| compound | symmetry | system | experiment | theory | remark | result |
|---|---|---|---|---|---|---|
| WS2: monolayer WS2 with 1 O and 2 H added, and 2 W removed, structure 4e6fdf | - | - | - | r2SCAN | - | energy referenced to the starting point -1.82 eV |
| Ge, doped with 10^20 cm⁻³ Ga, grown at 900 °C | - | - | - | HSE (25% exact exchange in Si, 33% in Ge) | - | acceptor ionization energy E$_A$ 0.00983 eV |
| BaGaSn | P6$_3$/mmc, no. 194 | (10$\bar{1}$3)-oriented surface | - | r²SCAN+rVV10 | - | surface energy γ 0.8 J m⁻² |
| CsPb$_4$Rh | P4/nbm, no. 125 | - | - | PBE | - | computed energy band gap 0.0 eV |
| liberite (lithium beryllium silicate) | - | - | - | r2SCAN | - | energy relative to competing phases -36 meV/atom |
| B$_{12}$Ni$_3$S$_8$ | R$\bar{3}$m, no. 166 | (02$\bar{2}$1)-oriented surface, spin polarisation off | - | r2SCAN | - | electron work function 5.6 eV |
| Li2NiO3 | C2/m | - | - | HSE06 | - | computed direct gap E$_g$^dir 3.19 eV |
| F$_7$InSn | P2$_1$, no. 4 | - | - | r²SCAN+rVV10 | - | computed energy band gap 4.1 eV |
| Br$_2$F$_6$Na$_3$Ta | P$\bar{1}$, no. 2 | - | - | r²SCAN+rVV10 | - | ΔE$_f$ -2.9 eV per atom |
| LuO$_6$SbSn | P2$_1$/c, no. 14 | - | - | r2SCAN | - | crystal density 7.68 g cm⁻³; energy relative to competing phases 46 meV/atom; atomization energy per atom 5.33 eV per atom |
| ErPt | Cmcm, no. 63 | - | ErPt (Pnma): formation enthalpy -237 kJ/mol (powder, direct synthesis calorimetry) | r2SCAN | - | ΔE$_f$ -1.4 eV per atom |
| ordered Pd$_4$Sb$_{0.5}$P$_{0.5}$ | P$\bar{4}$, no. 81 | - | - | r2SCAN | - | atomic volume 16 A^3/atom |
| As$_2$Cs$_2$CuNi | Pmc2$_1$, no. 26 | - | - | r2SCAN | the magnetic order is undecided | magnetization M 0.0 μB/atom |
| defect chalcopyrite zinc aluminum telluride | - | - | - | HSE06+D3 | - | ΔE$_f$ -0.5 eV per atom |
| Si with 2×10¹³ cm⁻³ Ga at +0.38% strain | - | - | - | effective-mass theory with HSE06 parameters | - | rms radial extent 2.42 nm |
| BCa$_3$N$_3$ | P6$_3$/m, no. 176 | - | - | HSE06 | - | computed direct gap E$_g$^dir 2.30 eV |
| α-magnesium chloride | - | - | - | r2SCAN | - | ion-clamped dielectric constant (r²SCAN) 2.76 |
| Na$_2$Se$_3$Sn$_2$ | P$\bar{3}$m1, no. 164 | - | - | HSE06 | - | computed direct gap E$_g$^dir 0.88 eV |
| F$_8$SnTh | P4bm, no. 100 | - | - | r²SCAN+rVV10 | - | magnetization M 0.0 μB/atom |
| scheelite-type sodium bismuth tungstate | I$\bar{4}$, no. 82 | - | - | r²SCAN+rVV10 | - | ΔE$_f$ -2.2 eV per atom |
| B$_2$CIr$_2$La | I4/mmm, no. 139 | - | - | r2SCAN | - | atomic volume 13 A^3/atom |
| BaBeS$_2$ | C2/c, no. 15 | (001)-oriented surface | - | r²SCAN+rVV10 | - | surface energy γ 0.6 J m⁻² |
| ThSF2 | P21/m | - | - | r2SCAN | - | atomic volume 18 A^3/atom |
| AuCaPb | P$\bar{6}$m2, no. 187 | - | - | r2SCAN | - | atomic volume 25 A^3/atom |
| Heusler YCu2In | Fm-3m | - | - | PBE | - | crystal density 7.46 g cm⁻³; energy relative to competing phases 28 meV/atom; atomization energy per atom 3.72 eV per atom; density of states at the Fermi energy 0.37 per eV per atom |
| germanium monosulfide | P2$_1$/c, no. 14 | (010)-oriented surface | GeS (Pnma): electron affinity 4.11 eV (photoemission ionisation energy minus band gap); GeS (orthorhombic (GeS-type, Pnma)): ionisation energy 5.7 eV (photoemission) | r²SCAN+rVV10 | - | semilocal ionization energy 5.30 eV; EA (semi-local DFT) 3.99 eV |
| Ca2H2S3 | R-3m | - | - | r2SCAN | - | ΔE$_f$ -1.4 eV per atom |
| C$_3$N$_5$Ta$_3$Zr$_4$ | Cm, no. 8 | - | - | r2SCAN | - | ΔE$_f$ -1.3 eV per atom |
| HfO2: monoclinic HfO2 with 2 Ta added, and 2 Hf and 1 O removed, in charge state +2, structure e92844 | - | - | - | PBEsol | - | energy referenced to the starting point -0.30 eV |
| H–Si(O)(O)–CH$_2$–Si–Cl dimer under −1% strain | - | - | - | PBE | - | strain and crowding energy E$_{strain}$+crowding 1.16 eV per dimer; E$_{ion}$ 4.59 eV |
| antiperovskite Lu3InN | Pm-3m | - | - | r²SCAN+rVV10 | - | crystal density 10.88 g cm⁻³; energy relative to competing phases -70 meV/atom; atomization energy per atom 5.43 eV per atom; density of states at the Fermi energy 0.37 per eV per atom |
| Cl$_5$Cs$_3$Zn | I4/mcm, no. 140 | - | - | TASK | - | computed TASK lowest direct band gap minus fundamental band gap 0.00 eV |